crystal & space group & system & theory & remark & result & measured \\
\hline
ordered CdSe$_{0.2}$Te$_{0.8}$(11$\bar{2}$0) & No. 160 & d$_{slab}$ = 4.5 Å & PBEsol & - & avg. NN distance r$_{NN}$ 2.693 Å; film thickness t from the outermost nuclear positions 2.903 Å; minimum interatomic distance 2.570 Å & - \\
InAl$_{2}$GaO$_{6}$ & No. 8 & - & SevenNet-0 (machine-learned potential) & - & compression modulus 147 GPa & - \\
orthorhombic InS(001) & No. 58 & d$_{slab}$ = 7.9 Å & PBEsol & - & electron affinity 4.31 eV & - \\
B1 PbTe & - & - & r²SCAN & - & compression modulus 43 GPa & bulk modulus 39.8 GPa \\
fluorite-type TiH$_{2}$ & - & - & r²SCAN & - & density of states within about 0.2 eV of the Fermi energy 0.559 states/eV per atom; avg. Fermi velocity v$_{F}$ 1.962 10⁵ m/s & - \\
Ti(001) & No. 225 & d$_{slab}$ = 10.3 Å & MEAM (force field) & - & specific surface energy 2.17 J m⁻² & Ti (P63/mmc): mean surface energy 1.7 J/m² \\
K$_{2}$TaNbO$_{6}$ & No. 123 & neutral niobium antisite on the tantalum site, cell size N$_{atoms}$ = 40 & PBEsol & - & average nearest-neighbor outward relaxation at the defect site -0.002 Å; max. displacement of host atoms 0.005 Å & - \\
β-Si$_{3}$N$_{4}$(0001) & No. 176 & d$_{slab}$ = 4.4 Å & PBE0@PBE & - & calculated smallest valence-to-conduction band gap at the same k-point 3.576 eV & bulk Si3N4 (cubic spinel, Fd-3m): band gap 4.8 eV (powder, soft X-ray absorption and emission spectroscopy) \\
Zr$_{12}$Co$_{2}$AlInSb$_{2}$ & No. 174 & - & LDA & - & density of states within about 0.4 eV of the Fermi energy 0.970 states/eV per atom & - \\
hcp Ag(10$\bar{1}$0) & - & d$_{slab}$ = 12.3 Å & PBEsol & - & specific surface energy 1.02 J m⁻² & Ag (Fm-3m): mean surface energy 1.14 J/m² (crystal-vapour) \\
GeSb2Te4 & - & sheet & WC & doubtful & electron affinity 4.10 eV & - \\
L12 TiPt$_{3}$(111) & - & d$_{slab}$ = 4.5 Å & MEAM (force field) & - & specific surface energy 2.21 J m⁻² & - \\
KNaSbNbO6 & F-43m & - & RPBE & doubtful & hole conductivity effective mass (directional harmonic mean) 1.550 mₑ & - \\
orthorhombic PdSn(100) & - & d$_{slab}$ = 9.1 Å & PBEsol & - & specific surface energy 1.37 J m⁻² & - \\
CoNi$_{2}$Si$_{6}$(100) & No. 139 & d$_{slab}$ = 3.8 Å & r²SCAN & - & density of states within about 0.2 eV of the Fermi energy 0.424 states/eV per atom & - \\
NiCoB2 & P21/m & (001) surface, 16.0 Å film & PBEsol & - & specific surface energy 2.59 J m⁻² & - \\
ordered Ge$_{0.875}$Si$_{0.125}$ & No. 146 & antimony-for-germanium substitution (site 2 of 3), 3.57% Sb doping & PBEsol & - & lattice parameter along the a axis 9.810 Å; unit-cell parameter c 6.018 Å; avg. dopant–NN distance (4 neighbors) 2.657 Å; lattice volume change on a per-atom basis 1.702 % & - \\
Ti$_{5}$CN$_{4}$ & No. 12 & neutral titanium monovacancy (next to 2 C and 4 N), cell size N$_{atoms}$ = 30 & LDA & - & density of states within about 0.4 eV of the Fermi energy 0.304 states/eV per atom & - \\
CuPt-ordered GaP$_{0.5}$As$_{0.5}$ & - & neutral phosphorus monovacancy, 28-site supercell, all Δμ = 0 relative to the elemental phases & r²SCAN & - & formation energy E$_{f}$ 4.05 eV & - \\
AgCuAl$_{2}$ & No. 25 & indium-for-silver substitution, 25% In doping & PBE & - & lattice parameter along the a axis 2.894 Å; unit cell dimension b 4.259 Å; unit-cell parameter c 5.222 Å; avg. dopant–NN distance (12 neighbors) 2.948 Å; lattice volume change on a per-atom basis 4.740 % & - \\
ordered FeGe$_{0.5}$Si$_{0.5}$ & No. 4 & - & r²SCAN & - & magnetic moment per atom 0.67 μ_B/atom & FeGe0.5Si0.5 (alloy, cubic FeSi type, P213): saturation moment per atom 0.1 μB (polycrystal, 5 K, spontaneous moment, SQUID magnetometry) \\
PtTe(11$\bar{2}$0) & No. 166 & d$_{slab}$ = 5.9 Å & PBE & - & density of states within about 0.2 eV of the Fermi energy 0.611 states/eV per atom & - \\
BiI$_{3}$ & - & sheet & PBEsol & - & lattice parameter along the a axis 7.576 Å; avg. NN distance r$_{NN}$ 3.072 Å; thickness between the outermost atoms 3.604 Å; mean interatomic distance between bismuth and its 6 nearest neighbouring atoms 3.072 Å & - \\
ordered In$_{0.5}$Ga$_{0.5}$N & No. 8 & - & LAK & doubtful: it includes the strain energy of another functional's geometry & E$_{mix}$ (ref. InN and GaN, both P63mc) 26.93 meV/atom & - \\